First-principles data

formula; space group; case; functional; remark; result; measured
SnNiF₆; R-3; -3% uniaxial strain along [0001], other dimensions held; vdW-DF-C09; doubtful: it relaxed to a cell whose proportions differ from the given one's by over 8%; "maximum local spin moment 1.657 Bohr magnetons; elastic strain energy 3.832 meV per atom; axial stress under uniaxial loading (tensile positive) -3.558 GPa"; -
coesite (silica); -; +1% biaxial strain in the (010) plane, other dimensions held; r2SCAN; without LO-TO splitting; top zone-centre optical mode 1209 1/cm; unstrained SiO2 (P42/mnm): highest zone-centre phonon 966.2 cm⁻¹ (Raman)
CsScO2; P4/nmm; -; LAK; -; atomic volume 19.9 Å^3/atom; -
MgCa₂Te₂S; Immm; -; SevenNet-0 (machine-learned potential); -; lowest zone-center optical phonon frequency (negative if imaginary) -161.8 1/cm; -
GaAlIn₄P₂As₄; Cm; +1.5% biaxial strain in the (001) plane; PET-MAD-S 1.6+D3(BJ) (machine-learned potential); -; atomic volume 25.8 Å^3/atom; -
VNi₂AgS₄; P-42m; +2.4% uniaxial strain along [110]; PBEsol; without LO-TO splitting; top zone-centre optical mode 446 1/cm; -
InGa5PSb5; P3m1; -; r²SCANh+SOC; -; atomic volume 28.1 Å^3/atom; -
InPd₂W; P4/mmm; -; HSE06; without LO-TO splitting; top zone-centre optical mode 170 1/cm; -
Ga₂Cs₂As₂O; C2/m; +4.5% shear strain between [100] and [010]; PBE0; without LO-TO splitting; top zone-centre optical mode 649 1/cm; -
AgCaSeCl; R-3m; +3% biaxial strain in the (0001) plane, other dimensions held; TASK; -; theoretical band gap 2.86 eV; -
BiSAt; P21/m; +4.5% uniaxial strain along [100]; PET-MAD-S 1.6+D3(BJ) (machine-learned potential); -; "elastic strain energy 2.137 meV per atom; axial stress under uniaxial loading (tensile positive) 0.401 GPa"; -
YClIBr; C2; -; PET-OMat-S+D3(BJ) (machine-learned potential); -; atomic volume 36.6 Å^3/atom; -
Cr₂LaSiGeC; P4mm; -; MACE-MPA-0 (machine-learned potential); -; ω_max(Γ) of the simulation cell 511.6 1/cm; -
NiLaCa₂Ba; P4/mmm; -; MACE-MPA-0 (machine-learned potential); -; atomic volume 37.1 Å^3/atom; -
GeSi₄; I-4m2; at 1 GPa; SCAN; -; atomic volume 20.3 Å^3/atom; -
LiC₂S₂; C2/m; -; r2SCAN; -; atomic volume 18.6 Å^3/atom; -
Al₃N₂As; Cm; -; r2SCAN; -; density of states N(E) averaged over approximately EF ± 0.4 eV 0.066 states/eV per atom; -
Pb₄SSeTe₂; Pm; -; LDA; doubtful: it includes the strain energy of another functional's geometry; formation energy from the elements -0.39 eV atom⁻¹; -
ZnMg₆O₇; I4/mmm; -; HSE06; -; theoretical band gap 4.75 eV; -
Al₃Pt₂; P-3m1; -; r2SCAN; -; density of states N(E) averaged over approximately EF ± 0.2 eV 0.164 states/eV per atom; -
silicon carbide; I2₁2₁2₁; -0.5% biaxial strain in the (001) plane; r2SCAN; -; "lattice parameter a 4.356 angstrom; unit-cell edge length b 4.454 angstrom; c 8.998 angstrom; ρ_calc 3.051 g/cm^3; mean NN distance 1.797 angstrom; min. Si–1NN distance 1.919 angstrom"; unstrained SiC (hexagonal, P63mc): density 3.17 g/cm³ (single crystal, specific gravity)
CdLiPSe₄; I-4; -; r2SCAN; -; CBM effective mass 1.16 m_e; -
AlIn₃P₂As₂; Amm2; +0.5% uniaxial strain along [001]; PBEsol; -; "elastic strain energy 0.113 meV per atom; axial stress under uniaxial loading (tensile positive) 0.287 GPa"; -
Al₄GaP₅; R3m; -; PBEsol; -; theoretical direct gap Eg,dir 2.097 eV; -